DFT results

[r2SCAN+D3(BJ)-ATM+SOC] 1T-TiTe₂: calculated band gap = 0.00 eV; vs expt.: band gap 0 eV (metallic, no gap)
[DFT (PBE)] rock-salt ZnO (Fm-3m): bulk modulus = 165 GPa; vs expt.: bulk modulus 202.5 GPa (powder, 300 K, high-pressure X-ray diffraction)
[DFT (PBEsol)] Cu₁₂AlZnBi₂ (P-6m2): volume = 13.7 Å³ per atom
[DFT (PBEsol)] PtSn₄(001) slab (Ccce), 9.6 Å thick film: density of states within about 0.2 eV of the Fermi level = 0.546 states/eV per atom
[r2SCAN meta-GGA] In₅P₃Sb₂ (Cm), neutral V_P (site 3 of 3), relative to the pure elements, supercell of 30 atoms (remark: doubtful): formation energy = 2.51 eV
[DFT (PBE)] AuGa2, (111) film, about 7 Å thick, with Al for the outermost Ga: work function = 4.20 eV
[WC] Ta(110) slab (Im-3m), 13.9 Å thick film (remark: doubtful: it includes the strain energy of another functional's geometry): surface energy = 2.56 J/m²; vs expt.: Ta (bcc, Im-3m): mean surface energy 2.8 J/m²
[HSE06@PBE] W₂S₃Se (Pm), sheet, number of layers: 2 (remark: doubtful): ionization energy = 5.41 eV
[HSE06@PBE] Cd2PI (R3m), (11-20) surface, 4.3 Å film: ionization energy = 6.17 eV
[RPBE] Nb3Cr3Ga2 (R32) (remark: doubtful: it includes the strain energy of another functional's geometry): formation energy = 0.00 eV per atom
[SCAN] Mg₂CdZnO₄(11-20) slab (P3m1), 8.4 Å thick film (remark: doubtful: it includes the strain energy of another functional's geometry): surface energy = 1.14 J/m²
[DFT (PBE)] Si₂CGe(11-20) slab (P3m1), 3.4 Å thick film (remark: doubtful: it includes the strain energy of another functional's geometry): surface energy = 0.33 J/m²
[DFT (PBE)] MgZn₃O₄ (P3m1), neutral V_Mg, relative to the pure elements, supercell of 32 atoms: formation energy = 7.94 eV
[r2SCAN meta-GGA] Sn₅SiC₆ (P31m), N_C (site 3 of 3), substituted fraction x = 1/18: substitution energy = 0.03 eV
[BLYP] Ca2PtZn (Amm2), (010) surface, 6.3 Å film: calculated band gap = 0.00 eV
[DFT (PBE)] MgZnO₂ (Cm), N_O (site 1 of 8), substituted fraction x = 1/16: substitution energy = 5.61 eV
[PBE+D3(BJ)] NbSnS₄ (P2/m), neutral V_S (next to 2 Nb and 1 Sn), 24-atom simulation cell: density of states within about 0.4 eV of the Fermi level = 0.341 states/eV per atom
[r2SCAN meta-GGA] t-ZrO₂(100) slab, 9.0 Å thick film: calculated band gap = 3.48 eV; vs expt.: bulk ZrO2 (tetragonal, P42/nmc): band gap 5.8 eV
[DFT (PBE)] TaGe₂Sb(11-20) slab (R3m), 3.7 Å thick film (remark: doubtful: it includes the strain energy of another functional's geometry): surface energy = 0.68 J/m²
[DFT (PBEsol)] BaCr₂As₂(101) slab (I4/mmm), 3.8 Å thick film (remark: not the ground state): calculated band gap = 0.00 eV; vs expt.: bulk BaCr2As2 (ThCr2Si2 type tetragonal, I4/mmm): band gap 0 eV (metallic, no gap)
[DFT (PBEsol)] TiGeSi (Fdd2): density of states within about 0.4 eV of the Fermi level = 0.358 states/eV per atom
[DFT (PBEsol)] Pd₃PtS₄ (Fmmm): formation energy = -0.42 eV per atom
[r2SCAN meta-GGA] LiCl (Immm), neutral Li vacancy, under -2% of biaxial strain in the (110) plane, 32-atom cell: calculated widest gap near the Fermi level = 7.419 eV, calculated gap between filled and empty levels = 0.000 eV; vs expt.: undoped LiCl (NaCl structure, Fm-3m): band gap 9.5 eV (approximate value)
[vdW-DF-C09] Ta₂WMoSe₈ (Pmm2), neutral V_Se (next to 2 Ta and 1 W), relative to the pure elements, supercell of 24 atoms (remark: doubtful: it includes the strain energy of another functional's geometry): formation energy = 2.83 eV
[PBE+D3] NaLaO2 (R-3m), (11-20) surface, 5.5 Å film: ionization energy = 3.05 eV
[r2SCAN+D3(BJ)] CdTeMoO₆ (P-42₁m), sheet, number of layers: 2: electron effective mass = 1.10 electron masses
[DFT (PBE)] InAlPSb(11-20) slab (R3m), 6.4 Å thick film: surface energy = 0.38 J/m²
[r2SCAN meta-GGA] SbTe2I (Pmma), (001) surface, 17.0 Å film (remark: doubtful: it includes the strain energy of another functional's geometry): surface energy = 0.14 J/m²
[HSE06 hybrid DFT] PbSnSSe(11-20) slab (R3m), 4.3 Å thick film: calculated band gap = 1.97 eV
[B3LYP] BN (F-43m): calculated widest gap near the Fermi level = 6.543 eV, calculated gap between filled and empty levels = 6.543 eV; vs expt.: band gap 6.2 eV (zincblende, 298 K)
[DFT-LDA] MgScAlO₄(11-20) slab (R3m), 8.1 Å thick film: electron affinity = 2.36 eV
[r2SCAN+D3(BJ)] TiMoS₂Se₂ (P3m1), neutral V_Se (next to 3 Mo), relative to the pure elements, supercell of 24 atoms: formation energy = 3.38 eV